DFT results

crystal; space group; system; observed; theory; remark; cell volume per atom [Å³/atom]
Cu2O2Sr; I41/amd, #141; -; -; rigid-ion Morse (force field); doubtful: it relaxed to a cell whose proportions differ from the given one's by over 8%; 13.7
BrClPb; P4/nmm, #129; -; -; hybrid DFT (HSE06); -; 31.1
MgSc2In; P4/mmm; -; -; DFT-PBEsol; -; 21.8
CdCoNiPb; F-43m, #216; -; -; LAK; -; 18.0
As2In4NP; Cm, #8; -; -; BEEF-vdW; -; 25.4
8H-zinc sulphide; -; under an applied pressure of 3 GPa; ZnS (8-layer polytype, P63mc) at ambient pressure: volume = 19.71 Å³/atom (diffraction); optPBE-vdW; -; 19.6
cubic perovskite barium zirconate; -; -1% axial strain in the [001] direction; unstrained BaZrO3 (Pm-3m): volume = 14.73 Å³/atom (diffraction); rigid-ion Morse (force field); -; 14.7
KLiNaSb; R3m, #160; -; -; DFT-PBEsol; -; 31.7